Calculated properties

[r2SCAN meta-GGA] CrFe5Cu2 (#139) (remark: doubtful): cell volume per atom = 12 Å³/atom
[r2SCAN meta-GGA] La2Hg6SiGe (#38): cell volume per atom = 24 Å³/atom
[PET-OMAD-S (machine-learned potential)] Cu3AgTiTe4 (#23), biaxially strained by -1.6% in the (001) plane: cell volume per atom = 24 Å³/atom
[rev-vdW-DF2] Bi3Se4 (#166), biaxially strained by -3% in the (0001) plane: cell volume per atom = 29 Å³/atom; vs experimental value: unstrained Bi3Se4 (R-3m): volume = 29.67 Å³/atom (diffraction)
[PET-OMat-S (machine-learned potential)] InGaAl2N3P (#44): cell volume per atom = 14 Å³/atom
[r2SCAN+D3(BJ)] Ni2CuS6 (#12): cell volume per atom = 16 Å³/atom
[r2SCAN meta-GGA] KAuPSe3 (C2/m): cell volume per atom = 28 Å³/atom
[DFT-LDA] Co2CuAl4 (I4/mmm): cell volume per atom = 13 Å³/atom
[GGA-PBEsol] Cu4Ag2PdIn3Sn2 (#6), [001] axis strained uniaxially by +1%: cell volume per atom = 19 Å³/atom
[MS-B86bl] BaPd2Si2 (#129): cell volume per atom = 21 Å³/atom
[r2SCAN meta-GGA] tantalum phosphide (TaP) (#63), biaxially strained by -2% in the (001) plane: cell volume per atom = 15 Å³/atom
[SevenNet-l3i5 (machine-learned potential)] Mn2CuSi (F-43m): cell volume per atom = 11 Å³/atom
[GGA-PBEsol] BaBi2Ga2O7 (#155): cell volume per atom = 18 Å³/atom
[TPSSh] Sr3Mg2Ag2As4 (P-3m1): cell volume per atom = 25 Å³/atom
[MACE-MPA-0 (machine-learned potential)] Cd4Sn3S2Te5 (#8): cell volume per atom = 33 Å³/atom
[r2SCAN+D3(BJ)] C6H14N2O10 (#2): cell volume per atom = 8 Å³/atom; vs experimental value: volume = 8.50 Å³/atom (93 K, diffraction)